First-principles data

formula, space group, case, method, result, lab value
monoclinic Ca3CuRhO6, C2/c, -, DFT-r2SCAN, magnetic moment per atom 0.0 μB per atom, -
monoclinic Tb3ONSe2, C2/m, -, DFT-r2SCAN, electron Fröhlich coupling constant 2.29; polaron binding energy for electrons 89 meV; m*_pol (electron) 1.9 m_0; average ħω_LO 38 meV, -
orthorhombic vanadium monosulfide, Cmcm, temperature: 600 K, DFT-r2SCAN, a-axis lattice thermal conductivity 7.4 W/m-K; lattice thermal conductivity κ_l in the b direction 7.8 W/m-K; lattice thermal conductivity along [001] 11 W/m-K, -
orthorhombic CaV2O(PO4)2, Pnma, temperature: 600 K, r2SCAN+U, a-axis lattice thermal conductivity 1.6 W/m-K; lattice thermal conductivity κ_l in the b direction 1.8 W/m-K; lattice thermal conductivity along [001] 1.0 W/m-K, -
demicheleite-(Br) (bismuth sulfobromide), -, -, r2SCAN+rVV10, theoretical lowest direct bandgap 2.34 eV; theoretical band-gap energy (incl. SOC) 1.67 eV, "band gap 1.88 eV (SbSI type); BiSBr (Pnma): smallest direct gap 2.25 eV (nanostructure, optical absorption)"
monoclinic Ba2NdBiO6, C2/m, -, DFT-r2SCAN, atomic volume 17 Å^3/atom, -
beta-erbium disilicate, -, -, DFT-r2SCAN, vibrational Helmholtz energy A_vib at 50 K 83 meV/atom; vibrational Helmholtz energy A_vib at 100 K 82 meV/atom; vibrational Helmholtz energy A_vib at 200 K 73 meV/atom; vibrational Helmholtz energy A_vib at 298 K 59 meV/atom; vibrational Helmholtz energy A_vib at 600 K -20 meV/atom; vibrational Helmholtz energy A_vib at 1000 K -176 meV/atom, -
CsWCl6, C2/c, -, r2SCAN+U+rVV10, root-mean-square displacement of Cs along one axis at 0 K 0.051 Å; root-mean-square displacement of W along one axis at 0 K 0.038 Å; root-mean-square displacement of Cl along one axis at 0 K 0.064 Å, -